Q: What does LDA give for a neutral Ga-on-P antisite (site 3 of 3) in In3Ga2P5 (C2) (30-atom cell)?
A: The calculated maximum gap around the Fermi energy is 0.431 eV and the calculated ε(lowest unoccupied) − ε(highest occupied) is 0.000 eV.

Task: estimate the HSE06 result for a Ba_Ca center in cotunnite-type calcium fluoride (12.5% Ba).
Answer: calculated maximum gap around the Fermi energy 9.416 eV and calculated ε(lowest unoccupied) − ε(highest occupied) 9.416 eV
Experimentally, undoped CaF2 (fluorite, Fm-3m) has a band gap of 12.2 eV (low temperature).

Task: estimate the HSE06 result for Ba2MnS3 (Pnma) (remark: not the ground state).
Answer: calculated maximum gap around the Fermi energy 2.587 eV, calculated ε(lowest unoccupied) − ε(highest occupied) 2.587 eV and maximum atom-resolved spin moment 4.419 Bohr magnetons
In the lab, it shows an ordered moment of 3.38 μB (orthorhombic Pnma, single crystal, for Mn, 4 K, single-crystal neutron diffraction).

Q: What does HSE06 give for AgAuGa2Se4 (I-4)?
A: The calculated maximum gap around the Fermi energy is 0.782 eV and the calculated ε(lowest unoccupied) − ε(highest occupied) is 0.782 eV.

Task: estimate the HSE06 result for BeHg3Te4 (Amm2).
Answer: calculated maximum gap around the Fermi energy 0.611 eV and calculated ε(lowest unoccupied) − ε(highest occupied) 0.611 eV

Task: estimate the HSE06 result for an Al_Hg center (site 2 of 2) in ordered Cd0.25Hg0.75Te (Pmn2_1) (1 in 12).
Answer: calculated maximum gap around the Fermi energy 0.431 eV and calculated ε(lowest unoccupied) − ε(highest occupied) 0.000 eV

Q: What does evGW@r2SCAN give for a Cl_S center (site 1 of 2) in MgCu2SiS3Se (Cm) (1 in 15)?
A: The calculated maximum gap around the Fermi energy is 1.601 eV and the calculated ε(lowest unoccupied) − ε(highest occupied) is 1.601 eV.

Task: estimate the LC-ωPBE result for orthorhombic copper germanate (remark: not the ground state).
Answer: calculated maximum gap around the Fermi energy 8.546 eV, calculated ε(lowest unoccupied) − ε(highest occupied) 8.546 eV and maximum atom-resolved spin moment 0.770 Bohr magnetons
Experimentally, it has a band gap of 3.5 eV (orthorhombic chain germanate, optical absorption).